How well do first-principles methods describe pyrargyrite Ag3SbS3 (R3c)?

Lattice constant a: calculated: LDA 10.44 Å; PBEsol 10.64 Å | expt.: 11.052 Å (pyrargyrite); 11.06 Å (pyrargyrite); 11.04 Å (pyrargyrite, proustite type)
Density: calculated: LDA 6.287 g/cm³; HSE06+D3 6.11 g/cm³; PBEsol 6.038 g/cm³; r²SCAN+rVV10 5.86 g/cm³ | expt.: 5.76 g/cm³ (trigonal); 5.83 g/cm³ (pyrargyrite, single crystal); 5.85 g/cm³ (pyrargyrite, pure mineral); 5.8506 g/cm³ (pyrargyrite, 299 K, X-ray density)
Volume: calculated: PET-OMAD-S (machine-learned potential) 21.28 Å³/atom; LDA 20.43 Å³/atom; PBEsol 21.27 Å³/atom; PET-OMat-S+D3(BJ) (machine-learned potential) 21.26 Å³/atom; r²SCAN+rVV10 21.91 Å³/atom; HSE06+D3 21.04 Å³/atom; PET-OMAD-S+D3(BJ) (machine-learned potential) 19.77 Å³/atom | expt.: 21.94 Å³/atom (diffraction); 21.91 Å³/atom (diffraction)